Computed values

r2SCAN+D3(BJ) gives C₁₈H₄Cl₄As₄S₄ (P1̄) a calculated energy band gap of 0.9 eV. WC gives Fe6SnSi (R-3m) a calculated energy band gap of 0.0 eV. LAK gives CsKInBi (R3m) (under 1 GPa) a calculated energy band gap of 0.6 eV. optB86b-vdW predicts that plutonium selenide (Pm3̄m) has an atomic volume of 22 Å³ per atom. When PuSe (Fm-3m) is measured, the volume is 24.05 Å³/atom (diffraction). LDA predicts that Ca₂ZnSb₂ (C2/m) (ε_biax = +2% in the (010) plane) has a near-Fermi-level density of states (DOS, window half-width ≈ 0.2 eV) of 0.131 states/eV per atom. HSE06 predicts that BaGe₃O₄ (P6̄2c) (ε_biax = +1.6% in the (101̄0) plane) has a calculated energy band gap of 3.2 eV. r2SCAN gives Sc₈TeO₃ (I4mm) a near-Fermi-level density of states (DOS, window half-width ≈ 0.4 eV) of 0.880 states/eV per atom. vdW-DF-C09 gives Ti3NbCu2 (P4/mmm) a near-Fermi-level density of states (DOS, window half-width ≈ 0.2 eV) of 1.434 states/eV per atom. HSE06 gives BaCa₃S₄ (Cmmm) a formation energy per atom of -2.2 eV per atom. PET-MAD-S 1.6 (machine-learned potential) gives In2AlB2N5 (Cm) a lowest optical-branch frequency at the BZ center (negative for an imaginary mode) of 72.74 cm⁻¹. HSE06 gives iron trigallide (P4₂/mnm) (uniaxial strain ∥ [100]: +0.75%) a calculated lowest direct bandgap of 1.556 eV, a strain energy of 0.430 meV/atom and a σ (uniaxial, tension positive) of 1.391 GPa. r2SCAN+SOC gives L10 NiPt (sheared by +3% between the [001] and [100] axes) a near-Fermi-level density of states (DOS, window half-width ≈ 0.2 eV) of 1.035 states/eV per atom, a maximum spin magnetic moment on a single atom of 0.887 μ_B and a magnitude of the largest atomic orbital magnetic moment of 0.096 μ_B. Experiment gives unstrained Ni0.5Pt0.5 (alloy, Fm-3m) an ordered moment of 0.28 μB (for Ni, magnetic diffuse neutron scattering).